| compound | space group | system | theory | remark | calculated band gap Eg [eV] | experimental value |
|---|---|---|---|---|---|---|
| Ta2CrC3 | Immm | - | LDA | - | 0.00 | - |
| TaNi2 | I4/mmm | - | PBE+SOC | - | 0.00 | - |
| wurtzite indium arsenide | P63mc | (0001) in-plane biaxial strain of -3% | HSE06 | - | 0.52 | InAs (wurtzite, P63mc): band gap 0.48 eV (nanostructure, 10 K, polarized photocurrent spectroscopy) |
| FeMnNi2 | F-43m | - | PBEsol | not the ground state | 0.00 | - |
| BiRuO3 | R3m | - | HSE06 | - | 0.00 | - |
| wurtzite magnesium telluride | - | (0001) in-plane biaxial strain of +1.5% | GW (G₀W₀@PBE) | - | 3.35 | unstrained MgTe (β, wurtzite, P63mc): band gap 3.49 eV (direct) |
| HfSi4CGe4 | R3m | under 2.5 GPa pressure | rev-vdW-DF2 | - | 0.00 | - |
| GaScN2 | P3m1 | on the lattice of GaAlN2 | rSCAN | - | 3.36 | - |
| In2Cd3SnO8 | Cm | - | PBEsol | doubtful: the gap is so narrow that the bands may be crossed or inverted | 0.03 | - |
| dhcp aluminum | - | - | TPSS | - | 0.00 | Al (Fm-3m): band gap 0 eV (a metal, no gap) |
| CdZnTe2 | P3m1 | +2% biaxial strain in the (0001) plane, other dimensions held | HSE06@PBE | - | 1.36 | - |
| ZrMoC2 | P4/mmm | (001) in-plane biaxial strain of -0.75% | LDA | - | 0.00 | - |
| ordered W0.5Mo0.5S2 | P-6m2 | ε_[11-20] = -2%, uniaxial | GW (G₀W₀@PBE) | - | 1.24 | unstrained W0.5Mo0.5S2 (alloy, P63/mmc): band gap 1.4 eV (photoluminescence at ambient conditions) |
| ordered Sc0.5Al0.5N | P4/mmm | (100) in-plane biaxial strain of +0.8% | RPBE | - | 0.72 | - |
| Sr2HfZrO6 | P4/mcc | - | PBEsol | - | 3.84 | - |
| ordered Sn0.5Ge0.5Se | Pmc21 | - | r2SCAN+rVV10 | - | 0.84 | - |
| α-aluminum arsenate | - | - | HSE06@PBE | - | 6.00 | - |
| PtBi | Pm-3m | - | optB88-vdW | - | 0.00 | PtBi (B8_1, P63/mmc): band gap 0 eV (a metal, no gap) |
| In4P2AsSb | P-4m2 | under 6 GPa pressure | HSE06 | - | 0.87 | - |
| ordered Al0.5Ga0.5N | P4/mmm | - | HSE03+SOC | - | 2.29 | - |
| K2GeBr6 | P4/mnc | - | HSE06@PBE | - | 1.91 | - |
| NbNO | I41md | ε_[110] = +1%, uniaxial | HSE06@PBE | - | 2.45 | NbNO (P21/c): band gap 2.1 eV (film) |
| layered hexagonal aluminum nitride | - | (10-10) in-plane biaxial strain of -0.75% | GW (G₀W₀@PBE) | - | 4.84 | unstrained AlN (wurtzite, P63mc): band gap 6.2 eV (300 K, direct) |
| Fe4Ir2PtNi | C2/m | - | LAK | - | 0.00 | - |